Simulation summary

## Al$_2$BGaP$_4$ (space group P3m1, no. 156)
HSE06 hybrid DFT results
calculated electronic band gap: 1.55 eV

## Sb$_2$Zn (space group Immm, no. 71)
HSE06 hybrid DFT results
calculated electronic band gap: 0.00 eV

## CaSnCl4 (space group C2/m)
r2SCAN meta-GGA results
calculated electronic band gap: 3.25 eV

## MnAu (space group P4/mmm)
DFT (PBEsol) results
calculated electronic band gap: 0.00 eV
lab value: MnAu (phase not stated): band gap = 0 eV (metallic, no gap)

## Au$_3$KNa$_2$P$_2$ (space group R-3m, no. 166)
WC results
calculated electronic band gap: 0.30 eV

## ordered Ba$_{0.8}$Ca$_{0.2}$Te (space group R-3m, no. 166), with the lattice vectors of Ba$_4$SrTe$_5$
DFT (PBEsol) results
calculated electronic band gap: 1.42 eV

## Ga$_2$MgSe$_4$ (space group Fd-3m, no. 227), with the lattice vectors of MgSc$_2$Se$_4$
r2SCAN meta-GGA results
calculated electronic band gap: 0.87 eV
lab value: unstrained Ga2MgSe4 (defect chalcopyrite-like, tetragonal, I-4): band gap = 2.96 eV (powder, 300 K, UV-Vis-NIR diffuse reflectance)

## CuCdGaS3 (space group Cm), -1.5% biaxial strain in the (001) plane
PBE0 results
calculated electronic band gap: 2.15 eV

## AlCaCuY (space group F-43m, no. 216)
HSE06 hybrid DFT results
calculated electronic band gap: 0.00 eV

## Br$_6$KSr$_2$Tl (space group R3, no. 146)
HSE06 hybrid DFT results
calculated electronic band gap: 5.15 eV

## LaRhScSi$_2$ (space group I-4m2, no. 119)
HSE06 hybrid DFT results
calculated electronic band gap: 0.00 eV

## AsI$_5$Sn$_4$ (space group C2/m, no. 12)
DSH results
calculated electronic band gap: 0.77 eV

## ordered Mg$_{0.2}$Zn$_{0.8}$S$_{0.8}$Te$_{0.2}$ (space group R3m, no. 160)
HSE06 hybrid DFT results
calculated electronic band gap: 1.25 eV

## ZrGe2 (space group P21/m)
HISS+SOC results
calculated electronic band gap: 0.00 eV
lab value: ZrGe2 (oC12 (ZrSi2), Cmcm): band gap = 0 eV (a metal, no gap)

## Se$_8$Sn$_3$V (space group P2/m, no. 10)
HSE06+D3(BJ) results
remark: doubtful: it relaxed to a cell whose proportions differ from the given one's by over 8%
calculated electronic band gap: 0.00 eV

## Zr6Al3CN2 (space group C2/m)
WC results
calculated electronic band gap: 0.00 eV

## BaO$_2$Zn (space group P3$_1$21, no. 152), -3% strain along the [1-100] axis, no transverse cell relaxation
HSE06 hybrid DFT results
calculated electronic band gap: 4.04 eV

## CaO$_6$Sc$_2$Sn (space group R3, no. 146), with the lattice vectors of CaY$_2$SnO$_6$
r2SCAN meta-GGA results
calculated electronic band gap: 3.67 eV

## Lu$_2$O$_7$Ti$_2$ (space group C2/m, no. 12)
DFT (PBEsol) results
calculated electronic band gap: 3.66 eV

## C$_2$Ge$_2$Sn (space group Imm2, no. 44)
HSE06 hybrid DFT results
calculated electronic band gap: 0.00 eV

## 2H-CuO$_2$Y
DD-RSH-CAM results
calculated electronic band gap: 5.03 eV
lab value: CuO2Y (phase not stated): optical gap = 3.5 eV

## AlInSe$_3$ (space group C2/m, no. 12), under 6 GPa pressure
rVV10 results
calculated electronic band gap: 0.16 eV

## K2MgGeSe4 (space group I-42m)
DFT (PBEsol) results
calculated electronic band gap: 1.85 eV

## Sc2RuNi (space group Fm-3m)
SOGGA11 results
calculated electronic band gap: 0.00 eV